SmPd4Ag4 [I4/mmm, tetragonal]; r2SCAN meta-GGA (remark: 4f moments left out); magnetic moment per atom: 0.00 μB/atom
K2SeS4 [P4_12_12, tetragonal]; HSE06 hybrid DFT; theoretical E_g: 2.32 eV
TiTe [P4/nmm, tetragonal]; r²SCAN+D4; volume: 22.9 A^3/atom [experiment: TiTe (P63/mmc): volume = 20.34 Å³/atom (diffraction)]
MgTi4N4 [I4/mmm, tetragonal]; GGA-PBEsol; heat of formation: -1.63 eV per atom
SnPo [Fm-3m, cubic]; r²SCAN+rVV10; D_calc: 8.07 g/cm3; energy above the lowest-energy combination of other phases: -36 meV/atom; cohesive energy: 3.10 eV per atom; DOS(E_F): 0.01 per eV per atom
Sc3PtAu2Si2Sb [Imm2, orthorhombic]; r2SCAN meta-GGA; G: 53 GPa; modulus of elasticity: 137 GPa
Sr7Ge5N4 [P2_1/m, monoclinic]; r²SCAN+rVV10; volume: 22.9 A^3/atom
Cu3Ta7O19 [P6_3/m, hexagonal]; r²SCAN+U, harmonic; r2SCAN+U frequency of the lowest zone-center optical mode (imaginary reported as negative): -5 1/cm; minimum phonon frequency over cell-doubling q-points calculated with r2SCAN+U (negative values indicate imaginary modes): -5 1/cm; largest imaginary phonon frequency (r2SCAN+U, reported as negative, 0 if none): -26 1/cm
GaAs5 [Pbam, orthorhombic], carriers: electrons; HSE06 with spin-orbit coupling where it matters, at 300 K; m*_DOS,e (HSE06): 0.50 m_e
Ag2BeSiO4 [C222_1, orthorhombic]; r2SCAN meta-GGA; heat of formation: -1.92 eV per atom
CsInSb4 [Pnma, orthorhombic]; r²SCAN+rVV10; G: 14 GPa; modulus of elasticity: 35 GPa
CsReO4 [Pnma]; r2SCAN meta-GGA; volume: 20.6 A^3/atom